{"compound": "zircon-type LuVO4", "space_group": "I41/amd", "method": "BEEF-vdW", "lattice constant a [Å]": 7.121, "cell parameter along the c axis [Å]": 6.298, "measured": "a = 7.024, c = 6.232 Å (zircon type)"}
{"compound": "indium arsenide (InAs)", "system": "r2SCAN+rVV10 optimized structure", "method": "LC-ωPBE", "calculated smallest direct gap [eV]": 4.49, "measured": "band gap = 0.35 eV (zincblende, 300 K)"}
{"compound": "alpha-divanadium carbide", "method": "B3LYP", "lattice constant a [Å]": 4.470, "unit-cell edge length b [Å]": 5.833, "cell parameter along the c axis [Å]": 4.993, "measured": "a = 4.57, b = 5.742, c = 5.026 Å (diffraction, on the paper's own axes)"}
{"compound": "PbF2", "space_group": "Fm-3m", "method": "B3LYP", "calculated smallest direct gap [eV]": 6.28, "measured": "band gap = 5.0 eV (cubic)"}
{"compound": "wurtzite CdSe", "space_group": "P63mc", "system": "on the r2SCAN+rVV10 structure", "method": "LAK", "calculated energy gap [eV]": 1.5, "measured": "band gap = 1.75 eV (wurtzite, 298 K)"}
{"compound": "Be3Al2Si6O18", "space_group": "P6/mcc", "method": "PBE+D3", "lattice constant a [Å]": 9.268, "cell parameter along the c axis [Å]": 9.237, "measured": "a = 9.23, c = 9.19 Å (beryl)"}
{"compound": "CaTi2O4-type magnesium chromite", "method": "SCAN", "volume [Å^3/atom]": 9, "measured": "MgCr2O4 (Fd-3m): volume = 10.32 Å³/atom (293 K, diffraction)"}
{"compound": "hP12-tungsten diboride", "method": "rVV10", "volume [Å^3/atom]": 9, "measured": "volume = 8.91 Å³/atom (diffraction)"}
{"compound": "cubic cobalt diselenide", "space_group": "Pa-3", "method": "rVV10", "magnetization M [μ_B/atom]": 0.3}
{"compound": "β-sodium borohydride", "space_group": "P4_2/nmc", "method": "HSE06+D3", "bulk modulus K [GPa]": 25, "measured": "bulk modulus = 22.2 GPa (tetragonal)"}
{"compound": "A15 IrV3", "method": "rev-vdW-DF2", "longitudinal sound speed [km/s]": 6.23, "transverse sound velocity vt [km/s]": 3.42, "Debye temperature [K]": 475, "measured": "Debye temperature = 460 K (calorimetric, specific heat)"}
{"compound": "tetragonal TlInSe2", "space_group": "I4/mcm", "method": "BEEF-vdW", "volume [Å^3/atom]": 31, "measured": "volume = 27.77 Å³/atom (diffraction)"}
{"compound": "CaC2-type barium peroxide", "method": "HSEsol", "remark": "of the electrons alone, at long wavelengths", "refractive index": 1.82, "birefringence": 0.0739, "measured": "refractive index = 1.85 (at 589 nm, greatest principal value)"}
{"compound": "scheelite-type barium tungstate", "method": "PBEsol", "effective isotropic shear modulus μ [GPa]": 25.3, "orientation-averaged Young's modulus [GPa]": 67.0, "aggregate Poisson's ratio": 0.322, "C11 [GPa]": 97.9, "C12 [GPa]": 58.2, "C13 [GPa]": 43.9}
{"compound": "wurtz-kesterite Li2Se4SnZn", "system": "structure relaxed at the r²SCAN level", "method": "evGW0", "calculated smallest direct gap [eV]": 3.29, "measured": "band gap = 1.87 eV (monoclinic)"}
{"compound": "cubic CsPbCl3", "space_group": "Pm-3m", "method": "r2SCAN+rVV10, corrected for spin-orbit coupling", "formation energy from the elements [eV/atom]": -1.7}
{"compound": "CrNaO6Si2 pyroxene", "method": "optB88-vdW", "effective isotropic shear modulus μ [GPa]": 73.0, "orientation-averaged Young's modulus [GPa]": 183, "aggregate Poisson's ratio": 0.252, "C11 [GPa]": 224, "C12 [GPa]": 88.9, "C13 [GPa]": 57.9}
{"compound": "C15 HfZn2", "space_group": "Fd-3m", "method": "BLYP", "lattice constant a [Å]": 7.460, "measured": "a = 7.32 Å (experimental value quoted from Drašner and Blažina)"}
{"compound": "Fe2LuO4", "space_group": "R-3m", "method": "HSE06+D3", "remark": "D3 may have made this false", "site-resolved spin magnetic moment of Fe [μB]": 3.87}
{"compound": "omeiite (As2Os)", "method": "AM05", "volume [Å^3/atom]": 17, "measured": "volume = 16.66 Å³/atom (298 K, diffraction)"}
{"compound": "chalcocyanite (copper(II) sulfate)", "method": "optB88-vdW", "lattice constant a [Å]": 8.464, "unit-cell edge length b [Å]": 6.683, "cell parameter along the c axis [Å]": 4.901, "measured": "a = 8.396, b = 6.676, c = 4.827 Å (100 K, diffraction, on the paper's own axes)"}
{"compound": "Bi2O5Sr2", "space_group": "Pnma", "method": "r2SCAN+D4", "formation energy from the elements [eV/atom]": -2.2}
{"compound": "Ba5Ta4O15", "space_group": "P-3m1", "method": "PBE+D3", "remark": "of the electrons alone, at long wavelengths", "refractive index": 2.18, "birefringence": 0.116}
{"compound": "neodymium hexaboride (NdB6)", "space_group": "Pm-3m", "method": "BEEF-vdW", "lattice constant a [Å]": 4.134, "measured": "a = 4.128 Å"}